{"formula": "tetragonal ordered Mg0.75Zn0.25O", "sg": "P4/mmm, tetragonal", "case": "under uniaxial strain of -4.5% in the [001] direction, other dimensions fixed", "xc": "DFT-r2SCAN", "theoretical Eg [eV]": 4.10}
{"formula": "zinc-blende InP", "case": "uniaxially strained by -1.5% along [110]", "xc": "r²SCAN+D3(BJ)", "volume per atom [Å^3/atom]": 25.2, "measured": "unstrained InP (F-43m): volume 25.27 Å³/atom (diffraction)"}
{"formula": "orthorhombic WTiO5", "sg": "Amm2, orthorhombic", "xc": "SevenNet-0 (machine-learned potential)", "volume per atom [Å^3/atom]": 13.4}
{"formula": "tetragonal ordered Sc0.5In0.5N", "sg": "P4/mmm, tetragonal", "xc": "PW91", "electron effective mass m* [mₑ]": 0.09}
{"formula": "antifluorite Li2S", "sg": "Fm-3m", "case": "-2% biaxial strain in the (001) plane", "xc": "MS2", "volume per atom [Å^3/atom]": 14.7, "measured": "unstrained Li2S (Fm-3m): volume 15.62 Å³/atom (diffraction)"}
{"formula": "GeS", "case": "atomically thin sheet, biaxial strain ε∥ = +1%", "xc": "CHGNet 0.3.0 (machine-learned potential)", "total energy per atom referenced to zero strain [meV/atom]": 0.638, "mean in-plane stress (σxx + σyy)/2 (negative in compression) [N/m]": 0.218}
{"formula": "BiAsN2F2", "case": "atomically thin sheet", "xc": "DFT-PBEsol", "conduction band minimum below the vacuum level [eV]": 3.61}
{"formula": "Sn4S3Se5", "sg": "Cm", "case": "Cm order with 33% unlike pairs", "xc": "PBE+D3(BJ)", "calculated density [g/cm³]": 5.467, "avg. NN distance rNN [angstrom]": 2.667, "lattice parameter along the a axis [angstrom]": 24.65, "b [angstrom]": 3.777, "lattice parameter c [angstrom]": 6.536, "β angle of the conventional unit cell [deg]": 105.3}
{"formula": "L10 RhTi", "case": "+3.6% biaxial strain in (001), no Poisson relaxation", "xc": "DFT-r2SCAN", "density of states within about 0.2 eV of the Fermi energy [states/eV per atom]": 1.266, "average Fermi velocity [10⁵ m/s]": 3.401, "total energy per atom referenced to zero strain [meV/atom]": 45.16, "average in-plane stress (tensile positive) [GPa]": 12.96}
{"formula": "hexagonal-diamond Ge", "sg": "P6_3/mmc, hexagonal", "case": "[11-20]–[0001] shear strain: +1.2%", "xc": "Tersoff (force field)", "total energy per atom referenced to zero strain [meV/atom]": 0.545, "shear stress [GPa]": 0.643}
{"formula": "tetragonal TaYO4", "sg": "P-4m2, tetragonal", "xc": "DFT-PBE", "hole effective mass mh* harmonically averaged over directions [mₑ]": 1.407}
{"formula": "MgZn2Se3", "sg": "Imm2", "xc": "MACE-MPA-0 (machine-learned potential)", "incompressibility [GPa]": 52}
{"formula": "orthorhombic HgZnMgTe3", "sg": "Imm2, orthorhombic", "case": "(001) plane strained biaxially by +1%", "xc": "DFT-r2SCAN", "lattice parameter along the a axis [angstrom]": 4.550, "b [angstrom]": 4.566, "lattice parameter c [angstrom]": 18.92, "calculated density [g/cm³]": 5.686, "avg. NN distance rNN [angstrom]": 2.744, "shortest center-to-vertex distance in the Hg coordination polyhedron [angstrom]": 2.833}
{"formula": "rhombohedral LaMg2SbO6", "sg": "R-3, rhombohedral", "xc": "DFT-PBEsol", "theoretical minimum direct band gap [eV]": 3.683}
{"formula": "tetragonal In4PAsSb2", "sg": "I-4, tetragonal", "case": "(001) plane strained biaxially by -1.5%", "xc": "DFT (LDA)", "lattice parameter along the a axis [angstrom]": 6.110, "lattice parameter c [angstrom]": 12.54, "calculated density [g/cm³]": 5.735, "avg. NN distance rNN [angstrom]": 2.605, "shortest center-to-vertex distance in the As coordination polyhedron [angstrom]": 2.611, "longest As bond length in the first coordination shell [angstrom]": 2.611}
{"formula": "cubic LiI", "sg": "Fm-3m, cubic", "xc": "DFT-r2SCAN", "lattice parameter along the a axis [angstrom]": 5.995, "calculated density [g/cm³]": 4.127, "avg. NN distance rNN [angstrom]": 2.997, "shortest center-to-vertex distance in the I coordination polyhedron [angstrom]": 2.997, "longest I bond length in the first coordination shell [angstrom]": 2.997, "measured": "a = 6 Å (rock salt, X-ray diffraction), density 4.08 g/cm³ (cubic)"}
{"formula": "tetragonal ordered Ta0.5Nb0.5Co3", "sg": "P4/mmm, tetragonal", "case": "uniaxially strained by +2.4% along [001]", "xc": "MACE-MPA-0 (machine-learned potential)", "total energy per atom referenced to zero strain [meV/atom]": 4.807, "uniaxial stress (tension positive) [GPa]": 5.294}
{"formula": "SbGa2AlN4", "sg": "P-42m", "xc": "PET-OMat-S (machine-learned potential)", "volume per atom [Å^3/atom]": 13.2}
{"formula": "orthorhombic Zr2HfBa3O9", "sg": "Cmmm, orthorhombic", "xc": "DFT-r2SCAN", "electron effective mass m* [mₑ]": 0.52}
{"formula": "monoclinic Ge4S2SeTe", "sg": "Pm, monoclinic", "case": "(001) plane strained biaxially by -1%", "xc": "rev-vdW-DF2", "volume per atom [Å^3/atom]": 23.1}
{"formula": "cubic PbSi3C4", "sg": "P-43m, cubic", "xc": "DFT-PBEsol", "electron effective mass m* [mₑ]": 0.55}
{"formula": "SnGeSi4", "sg": "Imm2", "case": "-2.25% biaxial strain in the (001) plane", "xc": "DFT-PBEsol", "lattice parameter along the a axis [angstrom]": 3.902, "b [angstrom]": 3.908, "lattice parameter c [angstrom]": 17.29, "calculated density [g/cm³]": 3.825, "avg. NN distance rNN [angstrom]": 2.398, "shortest center-to-vertex distance in the Sn coordination polyhedron [angstrom]": 2.529}
{"formula": "rock-salt BaSe", "sg": "Fm-3m", "xc": "PET-MAD-S 1.6+D3(BJ) (machine-learned potential)", "volume per atom [Å^3/atom]": 36.0, "measured": "volume 35.94 Å³/atom (diffraction)"}
{"formula": "orthorhombic NbInO4", "sg": "Cmmm, orthorhombic", "case": "(010) plane strained biaxially by +1.2%", "xc": "PET-OMat-S (machine-learned potential)", "volume per atom [Å^3/atom]": 13.2, "measured": "unstrained NbInO4 (P2/c): volume 11.96 Å³/atom (diffraction)"}
{"formula": "trigonal ordered HgS0.5Se0.5", "sg": "P3m1, trigonal", "xc": "DFT-PBE", "E_f [eV per atom]": -0.16}
{"formula": "GeBi2Te4", "case": "atomically thin sheet, biaxial strain ε∥ = +0.5%", "xc": "DFT-PBE", "remark": "doubtful", "ionization energy [eV]": 4.64}
{"formula": "hexagonal CoTiGe", "sg": "P-62m, hexagonal", "case": "(0001) plane strained biaxially by -1.5%", "xc": "DFT-PBEsol", "magnetic moment per atom [μB/atom]": 0.00}
{"formula": "SnNbSe2Te2", "sg": "P3m1", "xc": "rev-vdW-DF2", "volume per atom [Å^3/atom]": 27.7}
{"formula": "tetragonal HfGeO4", "sg": "P-4m2, tetragonal", "xc": "DFT-PBEsol", "E_f [eV per atom]": -2.40}
{"formula": "InAl3P2As2", "sg": "R3m", "case": "at 2 GPa", "xc": "DFT-PBEsol", "volume per atom [Å^3/atom]": 22.3}
{"formula": "monoclinic ZnHgPb2S4", "sg": "Cm, monoclinic", "xc": "PBE0", "theoretical minimum direct band gap [eV]": 2.264}
{"formula": "orthorhombic MoZrP2", "sg": "Imm2, orthorhombic", "case": "uniaxially strained by +1% along [001]", "xc": "PBE+rVV10L", "volume per atom [Å^3/atom]": 16.4}